First-principles data

rhombohedral AlBN2 in R3m, #160 by r2SCAN meta-GGA → volume 8.2 Å³/atom
rhombohedral Hg4ZnSe2Te3 in R3m, #160 by GAM → volume 35.2 Å³/atom
orthorhombic BaSrMg4 in Imm2, #44 by PET-OMat-S (machine-learned potential) → volume 34.8 Å³/atom
tetragonal YInOSe2 in P4/nmm, #129 by r2SCAN meta-GGA → volume 21.2 Å³/atom
monoclinic SbP5 in Cm, #8 by rev-vdW-DF2 → volume 21.0 Å³/atom
monoclinic SnWS2Se2 in Cm, #8 by rVV10 → volume 23.8 Å³/atom
chalcopyrite copper aluminum disulfide, -3% (110) biaxial strain by HSE06 hybrid DFT → volume 18.0 Å³/atom [measured: unstrained CuAlS2 (I-42d): volume 18.57 Å³/atom (diffraction)]
Hg2Cd3SSe4 in Imm2 by GGA-PBEsol → volume 27.7 Å³/atom
Hf2W in I4/mmm by HSE06 hybrid DFT → volume 20.4 Å³/atom
Re5Ga in Cmmm by HSE06 hybrid DFT → volume 14.5 Å³/atom
rhombohedral CsAcTeSe in R3m, #160 by GGA-PBEsol → volume 40.8 Å³/atom
PtGaAgZn in P4mm by r2SCAN meta-GGA → volume 15.9 Å³/atom
BaMoO4 in P21/m by PET-OMAD-S (machine-learned potential) → volume 17.1 Å³/atom [measured: BaMoO4 (I41/a): volume 16.67 Å³/atom (298 K, diffraction)]
HfMoSi2C4 in P3m1, +2% biaxial strain in the (0001) plane by SevenNet-l3i5 (machine-learned potential) → volume 13.1 Å³/atom
orthorhombic Al2InGaPSb3 in Amm2, #38 by MACE-MPA-0 (machine-learned potential) → volume 29.0 Å³/atom
ThNBr in P4/nmm, -1.5% biaxial strain in the (001) plane by r2SCAN meta-GGA → volume 22.8 Å³/atom
triclinic Ta8ZrNb in P-1, #2 by BEEF-vdW → volume 18.8 Å³/atom
tetragonal PtRhAl2 in I-4m2, #119 by r2SCAN+rVV10 → volume 14.0 Å³/atom
PdCu5 in Cmmm by HSE06 hybrid DFT → volume 12.5 Å³/atom
orthorhombic MnNiO2 in Cmmm, #65, at 12 GPa by HSE06 hybrid DFT → volume 9.5 Å³/atom
trigonal CTiV in P3m1, #156, (3,3) superlattice by PET-MAD-S 1.6 (machine-learned potential) → volume 11.9 Å³/atom
rhombohedral InGa4P2Sb3 in R3m, #160, at 2 GPa by HSE06 hybrid DFT → volume 25.7 Å³/atom
tetragonal AlBP2 in P-4m2, #115, at 8 GPa by DFT-LDA → volume 14.5 Å³/atom
trigonal MgThI6 in P-31m, #162 by DFT-LDA → volume 39.3 Å³/atom
rhombohedral mercury(II) hexafluorosilicate (HgSiF6) in R-3, #148 by DFT-LDA → volume 11.5 Å³/atom
hexagonal Ca3PtAl3Sn2 in P-62m, #189 by r2SCAN meta-GGA → volume 22.5 Å³/atom
monoclinic Sr2PdIn3 in Cm, #8 by PET-OMat-S (machine-learned potential) → volume 28.4 Å³/atom
monoclinic InB3N4 in Cm, #8, +1% (001) biaxial strain by GGA-PBEsol → volume 8.7 Å³/atom
antiperovskite Ba3SnO by HSE06 hybrid DFT → volume 32.6 Å³/atom [measured: volume 32.34 Å³/atom (diffraction)]
hexagonal Ca3Mg in P63/mmc, #194 by DFT-LDA → volume 33.0 Å³/atom
monoclinic Sr3Al2As3P in C2, #5, uniaxial [100] strain of -2.4% by HSE06 hybrid DFT → volume 26.1 Å³/atom
Au2In2TeSe3 in C2 by MACE-MPA-0 (machine-learned potential) → volume 29.8 Å³/atom